DFT results

HSE06 run on rock-salt VN finished: K0 = 268 GPa [expt.: VN (B1, Fm-3m): bulk modulus = 268 GPa (film on MgO substrate, may not reflect bulk value)]
revPBE+D3 run on GdFeO3-type TiYO3 finished: K0 = 189 GPa [expt.: bulk modulus = 163 GPa (orthorhombic perovskite (GdFeO3 type), 295 K, synchrotron powder XRD in diamond-anvil cell)]
PBE+D3 run on CsSCN (Pnma, No. 62) finished: K0 = 13 GPa [expt.: bulk modulus = 13.2 GPa (adiabatic)]
rVV10 run on NbIr (P4/mmm) finished: K0 = 249 GPa [expt.: bulk modulus = 301 GPa (CuAu type)]
PBE0 run on CuSe3Br (Pmna, No. 53) finished: K0 = 18 GPa
rVV10 run on rock-salt YbSe (Fm-3m) finished: K0 = 54 GPa [expt.: bulk modulus = 61 GPa]
r²SCANh run on Cu (Fm-3m) finished: K0 = 155 GPa [expt.: bulk modulus = 137 GPa]
LDA run on ulexite (NaCaB5O6(OH)6·5H2O) finished: K0 = 58 GPa
PBEsol, Reuss's bound at 300 K, on the crystal relaxed again in that run on chalcopyrite GaCuSe2 finished: K0 = 68 GPa [expt.: bulk modulus = 71 GPa (chalcopyrite)]
r2SCAN run on Ru4PrP12 (Im-3, No. 204) finished: K0 = 174 GPa [expt.: bulk modulus = 207 GPa (give or take 12, at room temperature, by x-ray diffraction under pressure, on a powder)]